DFT results

In experiments on ZnCl2 (P21/c), the volume is 25.33 Å³/atom (diffraction). According to PBE+D3(BJ), ZnCl$_2$ [R-3m] has an average volume per atom of 21.3 Å3/atom.